DFT results

HfO₈Sn₃ (Fmm2), at a pressure of 3 GPa by HSE06@PBE → computed minimum direct band gap 4.595 eV
CrNb (R3̄m) by GGA-PBEsol → enthalpy of formation 0.4 eV atom⁻¹
MoSSe (P6̄m2), biaxially strained by +1.5% in the (0001) plane by SevenNet-0+D3(BJ) (machine-learned potential) → lowest q = 0 optical phonon frequency ν_opt (minus sign if imaginary) 20.05 cm⁻¹
Ba₂LaO₆Ta (C2/m) by PBEsol0 → computed minimum direct band gap 5.915 eV
HgSeTeZn (P2), biaxially strained by -1.5% in the (001) plane by HSE06@PBE → computed minimum direct band gap 0.981 eV
GeO₂Sn (P4/nmm) by optB88-vdW → computed minimum direct band gap 2.033 eV
GaAl2As3 (Cmcm) by SCAN → DOS within ~0.4 eV of E_F 0.305 states/eV per atom
Cr3P (I-42m) by PET-OMat-S (machine-learned potential) → enthalpy of formation -0.3 eV atom⁻¹ [measured: Cr3P (I-4): formation enthalpy = -184 kJ/mol (give or take 0.017, at 298 K, from vapour pressures by Knudsen effusion)]
As₂In₃Sb (Imm2), uniaxial strain ε = -3% along [100] by MACE-MPA-0 (machine-learned potential) → strain energy 4.734 meV per atom, uniaxial stress σ (positive in tension) -1.594 GPa
LaFe2Ge2 (I4/mmm) by GGA-PBE → bulk resistivity × MFP, c direction 9.254 10⁻¹⁶ Ω m²
IrSi₂Ti (Pmn2₁) by PET-OMat-S (machine-learned potential) → enthalpy of formation -0.6 eV atom⁻¹
BiO₃Sc (Cc) by HSE → computed E_gap 3.8 eV
HfPtSe₃Te (P3m1), biaxially strained by +2% in the (0001) plane by PBE+D3(BJ) → computed E_gap 0.0 eV
WMoSe3Te, sheet, +1.5% uniaxial strain in its plane, at right angles to a shortest lattice vector, other dimensions held by HSE06@PBE (remark: doubtful) → electron affinity χ 3.7 eV
Al₂SSe (P3m1), at a pressure of 4.5 GPa by rev-vdW-DF2 → cell volume per atom 21 Å3/atom
orthorhombic lithium manganese(III) oxide by HSE (remark: doubtful: differences from other cells or methods may come from unequal k-meshes, smearings or other settings) → largest local spin magnetic moment μ_spin 3.243 μB [measured: ordered moment = 3.69 μB (for Mn, 11 K, neutron powder diffraction)]
hafnium germanate (P4̄m2) by BLYP → cell volume per atom 12 Å3/atom [measured: HfGeO4 (I41/a): volume = 10.34 Å³/atom (diffraction)]
Cd₄HgSe₅ (Cm) by GGA-PBEsol → ⟨d_NN⟩ (Se site, 4-fold coordination) 2.642 Å
MoN₂Ta (C2/m) by GGA-PBE → minimum first-shell distance around Ta 2.180 Å, maximum distance from Ta to its first-shell neighbors 2.250 Å
Mo₂ReS₆ (Cm), -4.5% (001) biaxial strain, out-of-plane dimension fixed by GGA-PBE → DOS within ~0.2 eV of E_F 0.299 states/eV per atom
In3GaO6 (R3) by GGA-PBEsol (remark: doubtful: it includes the strain energy of another functional's geometry) → enthalpy of formation -1.7 eV atom⁻¹
Al₂GaIn₅N₈ (Cm), biaxially strained by -1.2% in the (001) plane by r²SCAN → maximum distance from In to its first-shell neighbors 2.220 Å, strain perpendicular to the (001) plane 0.966 %
NbNBr (P-3m1) by DFT-LDA → cell volume per atom 17 Å3/atom
Pb₃Si₃Sn₂ (Pm) by r²SCAN → cell volume per atom 31 Å3/atom